Calculated properties

| Compound | Symmetry | System | Theory | Result | expt. |
|---|---|---|---|---|---|
| intermetallic Sc2RuAu | Fm-3m | - | r²SCAN | density of states within about 0.4 eV of the Fermi level 0.524 states/eV per atom | - |
| RbCl | Fm-3m | on the lattice of KCl | r²SCAN | shear modulus (Hill average) 9.78 GPa; Young's modulus (Hill average) 26.76 GPa; elastic constant C11 83.70 GPa; elastic constant C12 8.81 GPa; elastic constant C44 2.08 GPa | unstrained RbCl (Fm-3m): shear modulus 7.63 GPa, Young's modulus 19 GPa (polycrystal, 298 K), C44 4.78 GPa (300 K); unstrained RbCl (NaCl type, Fm-3m): C11 36.589 GPa (single crystal, 298 K), C12 6.49 GPa (single crystal, 4.2 K) |
| Al5NAs2Bi2 | R3m | - | r²SCAN+D4 | density of states within about 0.2 eV of the Fermi level 0.154 states/eV per atom | - |
| intermetallic Ag4Cu3Al | I4/mmm | - | HSE | calculated band gap 0.0 eV | - |
| intermetallic CoPd5 | Cmmm | parallel spins | DFT-LDA | net moment 0.6 μB per atom | - |
| intermetallic TaCo3 | I4/mmm | - | PET-OMat-S (machine-learned potential) | energy of formation -0.2 eV per atom | - |
| intermetallic Pt3PdCo4 | P4mm | FM | HSEsol | calculated band gap 0.0 eV | - |
| magnesium zinc oxide MgZnO2 | Cm | -0.8% (001) biaxial strain | r²SCAN | longest distance from Zn to its first shell of neighbours 1.994 Å; strain normal to the (001) plane 0.838 % | - |
| intermetallic Hf8Ru3Pd | P4/mmm | - | GGA-PBEsol | energy of formation -0.5 eV per atom | - |
| intermetallic TiRhAgAl | I-4m2 | - | r²SCAN | density 7.780 g/cm³; mean distance to the nearest neighbour 2.769 Å; lattice constant a 3.916 Å; lattice constant c 7.949 Å; mean distance from the Rh site to its 12 nearest neighbours 2.783 Å | - |
| Cs4Na2SbP | P-6m2 | - | N12 | elastic constant C11 12.03 GPa; elastic constant C12 19.03 GPa; elastic constant C13 7.16 GPa; elastic constant C33 5.50 GPa; elastic constant C44 8.12 GPa | - |
| C26H26I2N2S3 | P-1 | - | rVV10 | energy of formation -0.1 eV per atom | - |
| Zr3Ni4 | I4/mmm | - | HSE | energy of formation -0.3 eV per atom | - |
| Li8Hg | I4/mmm | - | PET-OMat-S (machine-learned potential) | bulk modulus 17 GPa | - |
| barium lanthanum iron sulfide BaLa2FeS5 | I4/mcm | FM | r²SCAN | largest spin moment on one atom 3.330 μB | - |
| C7H7ClO4 | P-1 | at 2 GPa | M06-SX | calculated smallest direct gap 4.079 eV | - |